Computed values

tricobalt boride (No. 82) / r²SCAN / enthalpy of formation: -0.10 eV atom⁻¹
Zr2MoMn2Fe (Cmcm) / r²SCAN / G-modulus: 63 GPa / tensile modulus: 161 GPa
zinc tin antimonide (No. 115) / r2SCAN+rVV10 / bulk modulus B0: 50 GPa; vs expt.: ZnSnSb2 (I-42d): bulk modulus 52.6 GPa (polycrystal, from pulse-echo speeds of sound extrapolated to zero porosity)
Mg2AsN3(110) surface (No. 36) / r²SCAN / surface energy per unit area: 1.68 J/m^2
Cr2Ru2O11 (R-3m) / r2SCAN+U+rVV10 / net magnetization: 0.00 μ_B/atom
TaAgSb2Te6 (No. 147) / r2SCAN+rVV10 (remark: the magnetic order is undecided) / net magnetization: 0.00 μ_B/atom
MnCr2Ge (No. 59) / r²SCAN / net magnetization: 0.94 μ_B/atom
copper selenite (No. 2) / r2SCAN+rVV10 / net magnetization: 0.00 μ_B/atom; vs expt.: CuSeO3 (Pnma): saturation moment per atom 0.16 μB (powder, SQUID magnetometry in 1 T)